Formula, Space group, System, Theory, Result, experimental value
TaCoB2, Pnma, -, r²SCAN, formation enthalpy -0.6 eV atom⁻¹, -
Sc2TeSe2, Immm, -, r2SCAN+rVV10, bulk elastic modulus 49 GPa, -
Gd3BiO3, C2/m, -, r²SCAN, ρ 8.81 g/cc; formation energy with respect to competing phases 8 meV atom⁻¹; energy of cohesion 6.23 eV atom⁻¹, -
FeCo5Ga4, R-3m, -, r²SCAN, formation enthalpy -0.2 eV atom⁻¹, -
LaBi2O4Br, P21/c, -, r²SCAN, bulk elastic modulus 57 GPa, -
In3S, R-3m, -, the RPA on the bulk modulus (on r2SCAN's orbitals), B_0 (RPA) 40.6 GPa, -
chalcopyrite CuBSe2, -, -, r²SCAN, shear modulus μ 54 GPa; Young's modulus of elasticity 137 GPa, -
LaVGe3, P63/mmc, (10-10) surface, r²SCAN, E_vac − E_F 3.8 eV, -
ordered Ga0.75Al0.25P, I-42m, (1 0 2) facet, r²SCAN, E_surf 0.9 J m⁻², -
hP12-WB2, P63/mmc, -, r²SCAN, bulk elastic modulus 337 GPa, "bulk modulus 349 GPa (powder, ultrasonic)"
ordered Hg0.2Cd0.8S, R3m, -, "a photovoltaic cell's simulation (drift-diffusion, with HSE06's gap and AMSET on r2SCAN's bands)", power conversion efficiency under 450 nm laser illumination 33.1 %; FF under 450 nm laser irradiation 84 %; J_sc/P_in (450 nm laser) 340 mA/W; V_oc under 450 nm laser irradiation 1.16 V, -
niobium(II) sulfide (NbS), P-6m2, -, r²SCAN, critical strain at the ideal tensile strength 40 %; ideal tensile strength along the c axis 55.0 GPa, -